DFT results

In the lab, Si (Fd-3m) at ambient pressure shows a volume of 20.02 Å³/atom (298 K, diffraction). We ran PET-OMAD-S (machine-learned potential) on diamond-cubic Si (at 1.5 GPa) and found that its V/N is 19.7 Å³ per atom.
When AlInSiGeO7 (P1) is calculated with r2SCAN, the V/N is 11.1 Å³ per atom.
We ran PBEsol on SrHf7 (Pmm2) (+1.5% biaxial strain in the (001) plane) and found that its V/N is 23.6 Å³ per atom.
When BaCaTi2O6 (I-42m, No. 121) is calculated with rigid-ion Morse (force field) (remark: doubtful), the V/N is 12.2 Å³ per atom.
We ran LDA on InGaAsBi (Pmm2, No. 25) and found that its V/N is 29.0 Å³ per atom.
We ran MACE-MPA-0 (machine-learned potential) on Hf3NbO8 (Pmm2, No. 25) and found that its V/N is 11.2 Å³ per atom.
Experimentally, unstrained SiO2 (Fd-3m) has a volume of 15.04 Å³/atom (diffraction). We ran Vashishta (force field) on SiO2 (Fd-3m, No. 227) (+2.4% uniaxial strain along [111]) and found that its V/N is 17.5 Å³ per atom.
When Pd6GeSi2 (P-62m, No. 189) (+2% biaxial strain in the (0001) plane) is calculated with MACE-MPA-0 (machine-learned potential), the V/N is 14.8 Å³ per atom.
When HfNbCN (R3m, No. 160) is calculated with MACE-MPA-0 (machine-learned potential), the V/N is 11.5 Å³ per atom.
We ran r2SCAN+D4+SOC on MgSr2TeO6 (P4/mmm, No. 123) (P4/mmm order with 33% unlike pairs) and found that its V/N is 12.8 Å³ per atom.
When MoReTe4 (P-6m2) is calculated with rev-vdW-DF2, the V/N is 25.5 Å³ per atom.
When NiAl7 (C2/m, No. 12) is calculated with r2SCAN, the V/N is 14.9 Å³ per atom.